Calculated properties

According to r²SCAN+rVV10, Ru2 S1 Se3 (space group R-3) has a volume of 16.9 Å³/atom.
At the G₀W₀@r²SCAN level, the copper telluride Cu5Te4 (space group Pmm2) (start: r²SCAN) shows a lifetime of electrons at 2 eV by G0W0 of 17.1 fs, an inelastic mean free path of electrons at 2 eV by G0W0 of 7.3 nm, a lifetime of holes at 2 eV by G0W0 of 4.3 fs, an inelastic mean free path of holes at 2 eV by G0W0 of 0.6 nm and an inelastic mean free path of electrons at 5 eV by G0W0 of 1.2 nm.
At the HSE06 level, Hf3TiO2N4 (space group Ibca) shows a volume of 12.1 Å³/atom.
At the r2SCAN level, the titanium aluminum oxide Ti6Al2O (space group P-3m1) shows a density of 4.39 g/cm³, an energy above competing phases of -21 meV/atom, a cohesive energy of 5.15 eV/atom and a states at Fermi level of 0.68 per eV per atom.
At the LDA level, B1 N1 (space group F-43m) shows an energy of formation of -1.56 eV/atom. When it is measured, the formation enthalpy is -266.8 kJ/mol, or -1.383 eV/atom (cubic (c-B1 N1), 298 K, fluorine combustion calorimetry).
At the r2SCAN level, the (1-20) facet of As8 Cd3 Mg1 Si4 (space group P1) shows a surface energy of 0.59 J/m2.
According to HSE06, Al1 As1 Ge1 (space group Imm2) has a calculated least direct gap of 1.99 eV and a calculated band gap with spin-orbit coupling of 1.25 eV.
According to r2SCAN, the (11-26) surface of CoIrAl6 (space group P-6m2) (no spin) has a work function of 4.53 eV.
At the DD-r²SCANH with spin-orbit coupling level, the calcium cadmium oxide Ca3CdO4 (space group R-3m) shows a calculated band gap of 5.29 eV.
According to r²SCAN+U, the silver copper tantalum oxide AgCu4Ta3O12 (space group P-1) has a volume of 10.8 Å³/atom.
At the r2SCAN level, NaCa3Y4Ir16 intermetallic (space group P-43m) shows an energy of formation of -0.65 eV/atom.
According to r2SCAN, Na2Sr5LaPt2 intermetallic (space group C2) (no spin) has a calculated band gap of 0.00 eV.
According to r2SCAN, N4 Si3 (space group C2/m) has an energy of formation of -1.20 eV/atom. Experimentally, N4 Si3 (P63) has a formation enthalpy of -828 kJ/mol, or -1.226 eV/atom (powder, 298.15 K, fluorine combustion calorimetry).
At the r2SCAN level, B6 Li1 Si1 Zn1 (space group Cmce) shows a calculated least direct gap of 0.90 eV.
At the r²SCAN+D4 level, HgV2O6 (space group Cmce) shows a bulk modulus of 34 GPa.
At the r2SCAN level, Al4 B2 Cr2 Si1 (space group Cmmm) shows a bulk modulus of 127 GPa.